Calculated properties

Q: What does PBEsol give for a (10-10)-oriented surface of hexagonal SrAl (space group P6_3/mmc) (film 3.9 angstroms in thickness)?
A: The work function φ is 3.12 eV.

Task: estimate the r2SCAN+rVV10 result for a (001)-oriented surface of orthorhombic RuIr (space group Pmma) (film 18.8 angstroms in thickness).
Answer: work function φ 5.42 eV

Task: estimate the r2SCAN result for the (001) surface of Sr8Ag (space group I4/mmm) (8.8 Å film) (remark: doubtful: the k-mesh, or the interpolation on it, may be too coarse).
Answer: work function φ 2.63 eV

Q: What does r2SCAN give for a (110)-oriented surface of tetragonal MnFeCoPd (space group P4mm) (film 5.8 angstroms in thickness)?
A: The work function φ is 4.51 eV.

Q: What does PBEsol give for a (001)-oriented surface of tetragonal ordered SnS0.2Se0.8 (space group I4/mmm) (film 14.8 angstroms in thickness)?
A: The work function φ is 4.01 eV.

Task: estimate the PBEsol result for a (10-10)-oriented surface of hexagonal WRu5 (space group P-62m) (film 4.1 angstroms in thickness).
Answer: work function φ 4.63 eV

Task: estimate the HSE06 result for a (010)-oriented surface of monoclinic Zr3MoC2N2 (space group Cm) (film 4.8 angstroms in thickness).
Answer: work function φ 3.17 eV

Task: estimate the r2SCAN result for a (10-10)-oriented surface of rhombohedral Sc4IrCu2Al (space group R-3m) (film 4.0 angstroms in thickness).
Answer: work function φ 3.23 eV

Task: estimate the r2SCAN result for a (110)-oriented surface of tetragonal MgSc2Ir (space group P4/mmm) (film 8.8 angstroms in thickness).
Answer: work function φ 3.61 eV

Q: What does SG4 give for the (100) surface of LaRhNiSnSb (space group P4/nmm) (6.6 Å film)?
A: The work function φ is 3.83 eV.

Task: estimate the r2SCAN result for a (11-20)-oriented surface of trigonal BaLaNi2As2 (space group P-3m1) (film 4.1 angstroms in thickness).
Answer: work function φ 3.36 eV

Task: estimate the MS-PBEl result for the (001) surface of Si3C (space group Cmcm) (10.0 Å film).
Answer: work function φ 4.57 eV

Q: What does HSE12 give for a (110)-oriented film of Sc3RuAg2 (~9 Å thick, indexed on the ordered crystal's axes, outermost Ag replaced by Cu)?
A: The work function φ is 3.48 eV.

Q: What does HSE06 give for a (100)-oriented surface of tetragonal LaRh2Si2N (space group I4/mmm) (film 8.0 angstroms in thickness)?
A: The work function φ is 3.93 eV.

Task: estimate the HSE06 result for the (100) surface of URh2Ge2 (space group P4/nmm) (4.1 Å film) (remark: not the ground state; doubtful).
Answer: work function φ 3.76 eV

Task: estimate the r2SCAN result for the (010) surface of Y5TiN6 (space group C2/m) (5.0 Å film).
Answer: work function φ 2.32 eV

Task: estimate the PBEsol result for the (100) surface of SrAg2SbAs (space group P4/nmm) (6.9 Å film).
Answer: work function φ 4.23 eV

Experiment gives TaS2 (P63/mmc) a work function of 5.6 eV.
Q: What does rev-vdW-DF2 give for a nanosheet of 2H-tantalum disulfide (number of layers: 2)?
A: The work function φ is 6.15 eV.

Task: estimate the r2SCAN result for a (100)-oriented surface of orthorhombic Sr2Pd2Ga (space group Immm) (film 8.6 angstroms in thickness).
Answer: work function φ 2.70 eV

Task: estimate the PBEsol result for the (110) surface of Mn2Zn5 (space group C2/c) (8.6 Å film) (remark: not the ground state).
Answer: work function φ 4.34 eV

Task: estimate the r2SCAN+SOC result for a (010)-oriented surface of orthorhombic ScZnSn (space group Pnma) (film 6.4 angstroms in thickness).
Answer: work function φ 4.14 eV

Experiment gives Bi (rhombohedral, R-3m) a work function of 4.34 eV.
Task: estimate the PBEsol result for a (10-10)-oriented surface of hexagonal bismuth (space group P6_3/mmc) (film 9.3 angstroms in thickness).
Answer: work function φ 4.09 eV

In the lab, Fe (Im-3m) shows a work function of 4.4 eV ((001) face, approximate value).
Task: estimate the r2SCAN result for a (001)-oriented surface of A15 iron (space group Pm-3n) (film 9.4 angstroms in thickness).
Answer: work function φ 3.77 eV

Task: estimate the r2SCAN+SOC result for the (101) surface of Sr2BiF2 (space group I4/mmm) (15.5 Å film) (remark: doubtful).
Answer: work function φ 2.18 eV

Q: What does r2SCAN+D3(BJ)-ATM give for a Sb_Sn center (site 2 of 2) in a sheet of HfSn2PtSe8 (1-in-6 replacement)?
A: The work function φ is 5.50 eV.

Task: estimate the WC result for a (100)-oriented surface of monoclinic CaIn3Bi2 (space group C2/c) (film 10.6 angstroms in thickness).
Answer: work function φ 4.00 eV

Task: estimate the r2SCAN result for a (10-10)-oriented surface of hexagonal BaTiBi3 (space group P6_3/mmc) (film 13.0 angstroms in thickness).
Answer: work function φ 3.64 eV

Q: What does r2SCAN+SOC give for the (11-20) surface of Mg2Pd4AuBi (space group R-3m) (9.1 Å film)?
A: The work function φ is 4.28 eV.

Q: What does SOGGA give for a (010)-oriented surface of orthorhombic Y6RuRh5 (space group Cmmm) (film 7.2 angstroms in thickness)?
A: The work function φ is 3.79 eV.

Q: What does optB88-vdW give for a (110)-oriented surface of cubic CaAuAgIn (space group F-43m) (film 9.8 angstroms in thickness)?
A: The work function φ is 3.47 eV.

Q: What does HISS+SOC give for the (101) surface of Zr4NiCu (space group P4/mcc) (6.0 Å film)?
A: The work function φ is 3.49 eV.

Q: What does rev-vdW-DF2 give for a nanosheet of 1T-titanium disulfide (space group P-3m1) (layer number N = 1)?
A: The work function φ is 5.91 eV.